With mBJ, we obtain for orthorhombic SnPb2SiO8 (Cmmm) a calculated minimum direct band gap of 1.161 eV.

Calculations on tetragonal NiPdSi4 (P4/mmm) with HSE06 yield a volume of 14.4 Å³ per atom.

With HISS, we obtain for orthorhombic ScSn (Cmcm) a calculated Eg of 0.00 eV.

Calculations on rhombohedral Pb2Hg2S3Se (R-3m) with PBEsol yield a density of states N(E) averaged over approximately EF ± 0.2 eV of 0.097 states/eV per atom.

With HSE06, we obtain for tetragonal LuAgF4 (P4/mmm) a D_calc of 6.998 g cm⁻³, a ⟨dNN⟩ of 2.314 Å, an a of 3.787 Å, a cell parameter along the c axis of 5.938 Å and an average distance from the Lu site to its 8 nearest neighbors of 2.265 Å.

With LAK, we obtain for tetragonal Nb2Co (I4/mmm) a density of states N(E) averaged over approximately EF ± 0.2 eV of 0.732 states/eV per atom, a mean magnitude of the group velocity on the Fermi surface of 3.570 10⁵ m/s, a spin polarisation in the vicinity of the Fermi level of 19.14 % and a maximum spin magnetic moment on a single atom of 1.777 Bohr magnetons.

With PBEsol, we obtain for MgSnF6 (P312) (remark: doubtful) a hole effective mass mh* harmonically averaged over directions of 3.963 m0.

Calculations on orthorhombic InAlB2Sb3P (Pmm2) with r²SCAN yield a D_calc of 5.155 g cm⁻³, a ⟨dNN⟩ of 2.302 Å, an a of 3.857 Å, a cell length b of 8.041 Å, a cell parameter along the c axis of 5.813 Å and a mean interatomic distance between phosphorus and its 2 nearest neighbouring atoms of 2.041 Å.

Calculations on rhombohedral Bi3SbSe2Te4 (R3m) (+0.75% uniaxial strain along [1-100]) with HSE06+D3(BJ) yield a calculated Eg of 0.63 eV.

Calculations on orthorhombic Sr2ZnO3 (Immm) with r²SCAN yield a frequency of the lowest Γ-point optical mode (negative values denote imaginary frequencies) of -68.33 1/cm.

Calculations on tetragonal ordered V3W0.5Mo0.5 (P4/mmm) with HSE06 yield a density of states N(E) averaged over approximately EF ± 0.2 eV of 1.126 states/eV per atom.

Calculations on tetragonal BaPtSn2Si (I4mm) with PBEsol yield a density of states N(E) averaged over approximately EF ± 0.4 eV of 0.315 states/eV per atom, a polycrystalline shear modulus in the Voigt-Reuss-Hill approximation of 41.24 GPa, a Young's modulus (Voigt–Reuss–Hill average) of 105.1 GPa, an elastic stiffness constant C11 of 129.7 GPa, an elastic stiffness constant C12 of 42.55 GPa and an elastic stiffness constant C13 of 57.31 GPa.

With PBEsol, we obtain for InAlSi2 (P4/mmm) a density of states N(E) averaged over approximately EF ± 0.2 eV of 0.456 states/eV per atom, a mean magnitude of the group velocity on the Fermi surface of 9.804 10⁵ m/s, a polycrystalline shear modulus in the Voigt-Reuss-Hill approximation of 8.74 GPa, a Young's modulus (Voigt–Reuss–Hill average) of 25.00 GPa, an elastic stiffness constant C11 of 77.91 GPa and an elastic stiffness constant C12 of 70.14 GPa.

Calculations on rhombohedral La2O3 (lanthanum oxide) (R-3) with r²SCAN yield a frequency of the lowest Γ-point optical mode (negative values denote imaginary frequencies) of 96.90 1/cm, a lattice thermal conductivity (κxx + κyy + κzz)/3 at room temperature of 4.811 W m-1 K-1, a lattice thermal conductivity perpendicular to the c axis at room temperature of 5.517 W m-1 K-1, a lattice contribution to the c-axis thermal conductivity at room temperature of 3.400 W m-1 K-1 and a direction-averaged lattice contribution to the thermal conductivity at room temperature with every element isotopically pure of 4.812 W m-1 K-1.

Calculations on Zn4AuCu (P4/mmm) with HSE12s yield a density of states N(E) averaged over approximately EF ± 0.2 eV of 0.180 states/eV per atom.

Calculations on monoclinic Rb2NaLiZn2O4 (Cm) with PBE0 yield a calculated Eg of 4.02 eV.

Calculations on tetragonal MgPt2In (I4/mmm) (+3% biaxial strain in the (001) plane) with SevenNet-l3i5 (machine-learned potential) yield a frequency of the lowest Γ-point optical mode (negative values denote imaginary frequencies) of 89.78 1/cm.

With AM05, we obtain for orthorhombic Ni2SeO (Fmmm) a density of states N(E) averaged over approximately EF ± 0.4 eV of 0.785 states/eV per atom.

Calculations on orthorhombic TaB (tantalum monoboride) (Cmcm) (+0.8% biaxial strain in the (001) plane) with MACE-MPA-0 (machine-learned potential) yield a volume of 11.5 Å³ per atom. Experimentally, unstrained TaB (Cmcm) has a volume of 11.21 Å³/atom (diffraction).

With SCAN+rVV10, we obtain for AgO (P42/mmc) a density of states N(E) averaged over approximately EF ± 0.2 eV of 0.435 states/eV per atom and a mean magnitude of the group velocity on the Fermi surface of 3.595 10⁵ m/s.

Calculations on TiWIr6 (P4/mmm) with HSE06 yield a calculated Eg of 0.00 eV.

Calculations on O (Cmcm) (at 3 GPa) with vdW-DF-cx yield a volume of 10.3 Å³ per atom.

With mBEEF, we obtain for tetragonal Cd4SSe2Te (P-4m2) an electron effective mass of 0.11 m0.

Calculations on tetragonal LaIn3 (I4/mmm) with r2SCAN+SOC yield a volume of 27.7 Å³ per atom.